Task: estimate the LDA result for Ba2PbZr3O9 (space group P4/mmm) (remark: doubtful).
Answer: mean electron effective mass 0.58 electron masses

Q: What does Tersoff (force field) give for R8 germanium (space group R-3) (+1.6% biaxial strain in the (0001) plane)?
A: The volume is 22.5 Å³ per atom.
In the lab, unstrained Ge (Fd-3m) shows a volume of 22.63 Å³/atom (298 K, diffraction).

Task: estimate the SCAN result for BeCd2HgS4 (space group Pm) (remark: doubtful: it includes the strain energy of another functional's geometry).
Answer: formation energy -0.69 eV per atom

Task: estimate the SevenNet-0+D3(BJ) (machine-learned potential) result for cubic Rb2PdF6 (space group Fm-3m) (remark: without LO-TO splitting).
Answer: highest zone-center phonon frequency 598 cm⁻¹

Task: estimate the PBEsol result for rhombohedral In4GaP3Sb2 (space group R3m) (-3% biaxial strain in the (11-20) plane).
Answer: energy relative to the unstrained cell 16.36 meV/atom and mean in-plane stress, positive in tension -3.176 GPa

Task: estimate the HSE06 result for 2H-SiC (space group P63mc) (started as wurtzite).
Answer: calculated band gap 3.19 eV
When SiC (P63mc) is measured, the band gap is 3.3 eV (2H).

Q: What does LDA give for rhombohedral ordered In0.5Al0.5P (space group R3m) (+2.4% uniaxial strain along [11-20])?
A: The mean electron effective mass is 0.38 electron masses.

Task: estimate the EAM (force field) result for trigonal FePtNi (space group P3m1) (-0.5% biaxial strain in the (0001) plane).
Answer: volume 12.1 Å³ per atom

Q: What does PBE give for trigonal AlBN2 (space group P3m1)?
A: The volume is 8.4 Å³ per atom.

Q: What does PBE0@PBE give for Hf8O13 (space group R-3) (-1.6% biaxial strain in the (10-10) plane)?
A: The calculated smallest direct gap is 1.919 eV.

Q: What does PBEsol give for orthorhombic Nb2CSi (space group Pmc2_1)?
A: The density of states within about 0.2 eV of the Fermi level is 0.367 states/eV per atom.

Task: estimate the PBEsol result for monoclinic SnSi7C5Ge3 (space group Pm).
Answer: lattice constant a 6.130 Å, lattice constant b 3.170 Å, lattice constant c 11.45 Å, density 4.518 g/cm³, mean distance to the nearest neighbour 2.014 Å and β of the conventional cell 101.5 °

Task: estimate the PET-OMat-S (machine-learned potential) result for orthorhombic CrW2CN2 (space group Amm2) (-1% uniaxial strain along [100]).
Answer: volume 9.7 Å³ per atom

Q: What does PBEsol give for tetragonal Y3Si6N11 (space group P4bm) (-1% biaxial strain in the (001) plane)?
A: The lattice constant a is 9.790 Å, the lattice constant c is 4.864 Å, the density is 4.198 g/cm³, the mean distance to the nearest neighbour is 1.807 Å, the shortest distance from Si to its first shell of neighbours is 1.670 Å and the longest distance from Si to its first shell of neighbours is 1.749 Å.

Task: estimate the PBEsol result for cubic TiTa2 (space group Fd-3m) (on the lattice of HfTa2) (remark: doubtful).
Answer: lowest optical phonon at the zone centre (negative if imaginary) 41.14 cm⁻¹

Q: What does PBE give for trigonal In2GaAl5N8 (space group P3m1) (+0.8% biaxial strain in the (0001) plane)?
A: The calculated band gap is 0.96 eV.

Task: estimate the r2SCAN result for monoclinic PtCo2NiSi4 (space group Pm).
Answer: formation energy -0.52 eV per atom

Task: estimate the PBEsol result for orthorhombic Y3Sc3FeSb2 (space group Amm2) (-1% uniaxial strain along [010]).
Answer: volume 23.4 Å³ per atom

Task: estimate the r2SCAN result for trigonal ordered Ga0.625Al0.375Te (space group P3m1) (remark: doubtful: it includes the strain energy of another functional's geometry).
Answer: formation energy -0.46 eV per atom

Q: What does r2SCAN give for tetragonal LaIrGe (space group I4_1md)?
A: The density of states within about 0.2 eV of the Fermi level is 0.432 states/eV per atom.

Q: What does PET-OMat-S (machine-learned potential) give for orthorhombic InGaPAs (space group Pmm2)?
A: The shear modulus (Hill average) is 33.53 GPa, the Young's modulus (Hill average) is 84.58 GPa, the Poisson's ratio (Hill average) is 0.261, the Vickers hardness (empirical estimate) is 5.063 GPa, the longitudinal speed of sound in a polycrystal is 4.644 km/s and the transverse speed of sound in a polycrystal is 2.640 km/s.

Q: What does PBEsol give for orthorhombic TiTaO4 (space group Cmmm)?
A: The longest distance from Ti to its first shell of neighbours is 2.011 Å.

Task: estimate the PBE+D3(BJ) result for TaMo3S8 (space group Pmm2).
Answer: formation energy -1.05 eV per atom

Q: What does PBEsol give for rhombohedral TiTaC2 (space group R-3m) (on the lattice of ZrTaC2)?
A: The density of states within about 0.2 eV of the Fermi level is 0.341 states/eV per atom.

Task: estimate the MACE-MPA-0 (machine-learned potential) result for Zn3O4 (space group Fd-3m) (-1.2% biaxial strain in the (111) plane).
Answer: volume 10.9 Å³ per atom

Q: What does PBE+D3(BJ) give for trigonal tellurium (space group P3_121) (-1% biaxial strain in the (10-10) plane)?
A: The lowest optical phonon at the zone centre (negative if imaginary) is 81.16 cm⁻¹.

Task: estimate the LDA result for tetragonal HfWO5 (space group I4mm).
Answer: formation energy -2.88 eV per atom

Task: estimate the PBEsol result for tetragonal ordered Sc0.5Al0.5N (space group P-4m2).
Answer: static dielectric constant 11.1

Task: estimate the PBEsol result for cubic Co3Fe (space group Pm-3m).
Answer: net magnetic moment 1.87 μB per atom

Q: What does GFN1-xTB (tight binding) give for CuAu-ordered Ga2PAs (space group P-4m2) (+2% biaxial strain in the (100) plane)?
A: The volume is 23.8 Å³ per atom.

Task: estimate the HSE06@PBE result for monoclinic GeSi2N4 (space group Cc) (-2.25% biaxial strain in the (001) plane).
Answer: calculated smallest direct gap 5.239 eV

Task: estimate the HSE06 result for Zn2SbAsO7 (space group C2/m) (on the lattice of Zn2VAsO7).
Answer: calculated smallest direct gap 3.743 eV